SevenNet-0 (machine-learned potential) gives trigonal In4NPAs2 in P3m1, trigonal (+3% biaxial strain parallel to (10-10)) a strain-induced change in total energy of 10.22 meV atom⁻¹ and a mean biaxial stress (tension positive) of 2.175 GPa.
HSE06 hybrid DFT predicts that monoclinic InAl3N3P in Pm, monoclinic has a minimum optical phonon frequency ω_min at the Γ point (imaginary modes negative) of 111.5 1/cm.
DFT-LDA gives orthorhombic Cu2GeS3 in Imm2, orthorhombic (+1.2% uniaxial deformation along [001]) a density of states within about 0.2 eV of the Fermi energy of 0.085 states/eV per atom, a strain-induced change in total energy of 0.475 meV atom⁻¹ and a uniaxial stress (tension positive) of 0.759 GPa.
TM gives WPtAgAl in F-43m a V/N of 15.3 A^3/atom.
r2SCAN meta-GGA gives CaCl2 in Fm-3m a V/N of 25.0 A^3/atom. In experiments on CaCl2 (Pnnm), the volume is 28.09 Å³/atom (diffraction).
DFT-LDA gives orthorhombic BeCdSe2 in Pmc21, orthorhombic (remark: doubtful: it includes the strain energy of another functional's geometry) a ΔE_f of -0.62 eV atom⁻¹.
r2SCAN meta-GGA predicts that monoclinic Pb2ZnSe3 in Cc, monoclinic (fixed Cd2ZnSe3 cell) has a computed minimum direct band gap of 1.155 eV.
WC gives cubic Sc6AlGaN2 in Fm-3m, cubic (remark: doubtful: it includes the strain energy of another functional's geometry) a ΔH_mix relative to Sc3GaN (Pm-3m) and Sc3AlN (Pm-3m) of 0.914 meV atom⁻¹.
HSE06 hybrid DFT predicts that BaAlGaB2O7 in R3 (-1.2% uniaxial strain along [11-20]) has a computed band-gap energy of 6.11 eV.
DFT-LDA gives tetragonal LiO4Cl in I-42m, tetragonal an effective mass of electrons of 0.74 mₑ.
r2SCAN meta-GGA predicts that monoclinic ZnCd2HgSe4 in Cm, monoclinic has a V/N of 27.4 A^3/atom.
DFT (PBEsol) predicts that monoclinic MgBeCd4Se2Te4 in C2, monoclinic (remark: without LO-TO splitting) has a highest phonon wavenumber at q = 0 (without LO–TO splitting) of 427 1/cm.
BEEF-vdW gives tetragonal Sc3CoNiPt in I4/mmm, tetragonal a density of states within about 0.4 eV of the Fermi energy of 0.631 states/eV per atom, a spin polarization around the Fermi energy of 2.89 %, a maximum local spin moment of 0.856 Bohr magnetons and a ΔH_mix relative to Sc3CoNi2 (P4/mmm) and Sc3CoPt2 (P4/mmm) of -8.717 meV atom⁻¹.
GFN1-xTB (tight binding) gives Be4CdTe5 in I-4m2 (-0.8% uniaxial strain along [001]) a V/N of 23.6 A^3/atom.
r2SCAN meta-GGA predicts that 4H-ZnS in P63mc (at 7.5 GPa) has a V/N of 18.1 A^3/atom. Measurements on ZnS (4-layer polytype, P63mc) at ambient pressure find a volume of 19.81 Å³/atom (diffraction).
HSE06 hybrid DFT predicts that rhombohedral ScBiS3 in R3c, rhombohedral (-0.8% uniaxial deformation along [1-100]) has a minimum optical phonon frequency ω_min at the Γ point (imaginary modes negative) of 46.32 1/cm.
evGW@r²SCAN gives chalcopyrite AgGaTe2 (-2.25% uniaxial deformation along [110]) a computed minimum direct band gap of 1.335 eV. Experiment gives unstrained AgGaTe2 (chalcopyrite, I-42d) a band gap of 1.32 eV (300 K).
DFT (PBEsol) predicts that tetragonal FeO2 in P42nm, tetragonal (+1.6% uniaxial deformation along [100]) has a lattice parameter c of 2.813 Å, a ρ_calc of 5.617 g cm⁻³, an average nearest-neighbour interatomic distance of 1.829 Å, a shortest O–neighbor distance in the first coordination shell of 1.829 Å, a longest O bond length in the first coordination shell of 1.863 Å and a ⟨ε_⊥⟩ of -0.720 %.
DFT (PBEsol) gives tetragonal Ta3Pd2Zn in P4mm, tetragonal a ΔE_f of -0.26 eV atom⁻¹.
PET-OMat-S (machine-learned potential) gives WRuCo2 in P4/mmm a C44 of 190.2 GPa, a Poisson's ratio ν_H in the Hill approximation of 0.267, a polycrystalline P-wave velocity of 5.775 km s⁻¹, a transverse sound velocity v_t of the polycrystalline aggregate of 3.255 km s⁻¹ and a Debye temperature Θ_D from the average sound velocity of 463.5 K.
SevenNet-0 (machine-learned potential) predicts that orthorhombic HfTaCoNi in Amm2, orthorhombic has a bulk modulus B of 193 GPa.
PET-OMAD-S (machine-learned potential) gives tetragonal MgCuZn2Se4 in I-42m, tetragonal a Hill-averaged shear modulus G_H of 17.35 GPa, an isotropic Young's modulus in the Voigt–Reuss–Hill (VRH) scheme of 47.47 GPa, a C11 of 73.63 GPa, a C12 of 51.29 GPa, a C13 of 52.65 GPa and a C33 of 77.99 GPa.
DFT (PBEsol) predicts that MgPb2Se3 in P-3m1 (remark: without LO-TO splitting) has a highest phonon wavenumber at q = 0 (without LO–TO splitting) of 226 1/cm.
DFT (PBEsol) gives tetragonal ZnCdO2 in P4/mmm, tetragonal (+2.4% uniaxial deformation along [001]) a density of states within about 0.2 eV of the Fermi energy of 0.082 states/eV per atom, a strain-induced change in total energy of 2.531 meV atom⁻¹ and a uniaxial stress (tension positive) of 2.872 GPa.
r2SCAN meta-GGA predicts that orthorhombic ZrTi3B4 in Pmm2, orthorhombic has a ΔE_f of -0.82 eV atom⁻¹.
DFT (PBEsol) predicts that trigonal Cs2InScS4 in P-3m1, trigonal (fixed Rb2InScS4 cell) (remark: without LO-TO splitting) has a highest phonon wavenumber at q = 0 (without LO–TO splitting) of 343 1/cm.
DFT (PBEsol) predicts that MnCoNi10 in C2/m has a ΔH_mix relative to MnNi5 (Cmmm) and CoNi5 (Cmmm) of -1.952 meV atom⁻¹, a Poisson's ratio ν_H in the Hill approximation of 0.286, a polycrystalline P-wave velocity of 6.369 km s⁻¹, a transverse sound velocity v_t of the polycrystalline aggregate of 3.486 km s⁻¹ and a Debye temperature Θ_D from the average sound velocity of 528.0 K.
DFT (PBEsol) predicts that tetragonal BeHgSn2As4 in I-42m, tetragonal has a ΔE_f of -0.07 eV atom⁻¹.
PET-MAD-S 1.6 (machine-learned potential) predicts that rhombohedral AlGa2B6 in R-3m, rhombohedral has a ΔE_f of 0.26 eV atom⁻¹.
SG4 gives monoclinic Cs2LaBiTe4 in P2/m, monoclinic an average electronic part of the relative permittivity of 8.062 and a static refractive index n(0) averaged over directions of 2.839.
MS-PBEl gives Nb3Te in Pm-3n a V/N of 18.1 A^3/atom.
r2SCAN meta-GGA predicts that Nb2CuCS2 in P3m1 (at 10 GPa) has a minimum optical phonon frequency ω_min at the Γ point (imaginary modes negative) of 101.3 1/cm.